Computed values

compound  space group  case  theory  remark  result  measured
copper gallium oxide (CuGaO<sub>2</sub>)  P6<sub>3</sub>/mmc, No. 194  fixed CuInO<sub>2</sub> cell  TPSS  doubtful  DOS within ~0.2 eV of E<sub>F</sub> 0.059 states/eV per atom  -
zirconium tungsten nitride (ZrW<sub>5</sub>N<sub>6</sub>)  P-31m, No. 162  +1% uniaxial deformation along [1-100], cell otherwise fixed  r²SCAN  -  DOS within ~0.4 eV of E<sub>F</sub> 0.425 states/eV per atom  -
potassium tungsten oxide (K<sub>2</sub>W<sub>3</sub>O<sub>9</sub>)  P-3m1, No. 164  uniaxially strained by -1% along [11-20]  GGA-PBEsol  -  DOS within ~0.4 eV of E<sub>F</sub> 0.164 states/eV per atom; strain-induced change in total energy 1.193 meV atom⁻¹; uniaxial tensile stress (negative in compression) -2.875 GPa  -
ruthenium silicide (RuSi<sub>2</sub>)  Fm-3m, No. 225  -  GGA-PBEsol  -  mean atomic volume 14.9 A^3/atom  -
Ga8Se5S3  Cm  -  PBE+D3(BJ)  -  formation enthalpy -0.62 eV atom⁻¹  -
yttrium lutetium tantalum oxide (YLuTa<sub>2</sub>O<sub>8</sub>)  P2, No. 3  -  MACE-MPA-0 (machine-learned potential)  without LO-TO splitting  maximum zone-center phonon frequency (no LO-TO splitting) 783 cm^-1  -
ordered MoReS<sub>0.5</sub>Se<sub>3.5</sub>  P3m1, No. 156  at 2 gigapascals  r2SCAN+rVV10  -  DOS within ~0.4 eV of E<sub>F</sub> 0.556 states/eV per atom  -
Hg<sub>2</sub>TeO<sub>3</sub>  Pma2, No. 28  -  MACE-MPA-0+D3(BJ) (machine-learned potential)  -  mean atomic volume 20.8 A^3/atom  volume = 19.69 Å³/atom (diffraction)
lithium cobalt tin oxide (Li<sub>3</sub>Co<sub>4</sub>SnO<sub>8</sub>)  C2/m, No. 12  -  r²SCAN  -  maximum spin magnetic moment on a single atom 2.860 Bohr magnetons  -
B1 RbCl  -  at 1 gigapascals  MS2  -  mean atomic volume 34.2 A^3/atom  RbCl (Fm-3m) at ambient pressure: volume = 35.60 Å³/atom (diffraction)
In2AlGaSe6  R3  -  GGA-PBE  -  mean atomic volume 24.1 A^3/atom  -
GeMgO2  P21/m  on the lattice of SnMgO2  r²SCAN  -  electron band mass 0.56 mₑ  -
intermetallic LaNiAuTl<sub>4</sub>  Pnma, No. 62  -  GGA-PBE  -  net magnetization 0.00 Bohr magnetons per atom  -
zinc-blende Si<sub>0.5</sub>Ge<sub>0.5</sub>  F-43m, No. 216  (001) biaxial strain, ε = -0.75%  GGA-PBE  -  crystallographic density D<sub>x</sub> 3.821 g cm⁻³; average nearest-neighbour interatomic distance 2.423 Å; d<sub>min</sub>(Si–first shell) 2.423 Å; maximum first-shell bond length around silicon 2.423 Å; lattice strain Δd/d<sub>0</sub> of the (001) planes 0.533 %  -
CrPO<sub>4</sub>  -  sheet  GGA-PBE  -  net magnetization 0.50 Bohr magnetons per atom  -
ordered In<sub>0.625</sub>Al<sub>0.375</sub>N  P3m1, No. 156  ε<sub>biax</sub> = +1.6% in the (0001) plane, all other strains zero  GGA-PBE  -  average nearest-neighbour interatomic distance 2.035 Å; d<sub>min</sub>(N–first shell) 1.891 Å; maximum first-shell bond length around nitrogen 2.222 Å  -